PBEsol run on delafossite SmCuO2 finished: calculated band gap = 0.00 eV
rev-vdW-DF2 run on WMo3S2Se6 (P-6m2) finished: calculated band gap = 0.39 eV
GW (G0W0 from r2SCAN) run on strontium calcium zirconium oxide SrCaZr2O6 (P4/mmm) finished: calculated band gap = 5.23 eV
r2SCANh run on Pb5S2SeTe2 (I4mm), +3% (110) biaxial strain, out-of-plane dimension fixed finished: calculated band gap = 1.37 eV
r2SCAN run on lithium zinc tin sulfide Li2ZnSnS4 (P-42c) finished: calculated band gap = 2.67 eV [observed: Li2ZnSnS4 (phase not stated): band gap = 2.87 eV]
PBEsol run on Hf8CoPd3 (P4/mmm) finished: calculated band gap = 0.00 eV
OFR2 run on Al5PSb4 (R3m), +1.5% equibiaxial strain in (0001) finished: calculated band gap = 0.41 eV
LDA run on UCoGa5 (P4/mmm), +1% biaxial strain in the (001) plane finished: calculated band gap = 0.00 eV [observed: unstrained UCoGa5 (P4/mmm): band gap = 0 eV (a metal, no gap)]
PBEsol+DMFT run on VCoGe2 (P4/nmm), -1% biaxial strain in the (001) plane finished: calculated band gap = 0.00 eV
SOGGA11 run on Pb2CdSnSe2S2 (Pm) finished: calculated band gap = 0.00 eV
rVV10 run on C3H9ClGe (P2_1/m), at p = 4 GPa finished: calculated band gap = 5.25 eV
PBEsol run on barium silver aluminum fluoride BaAgAlF6 (P312), at p = 1.5 GPa finished: calculated band gap = 2.95 eV
optB86b-vdW run on KBrCl6 (C2/m), +1.5% shear strain between [100] and [010] finished: calculated band gap = 1.96 eV
r2SCAN0 run on beta-CuCNS (P6_3mc), -2.4% [1-100] uniaxial strain finished: calculated band gap = 3.85 eV [observed: unstrained CuCNS (P63mc): band gap = 3.6 eV]
TM run on Si9C7 (P3m1), in the unit cell of Ge9C7 finished: calculated band gap = 0.00 eV
HSE06 run on Sc6IrCo5 (Cmmm), +4.5% uniaxial strain along [001] finished: calculated band gap = 0.00 eV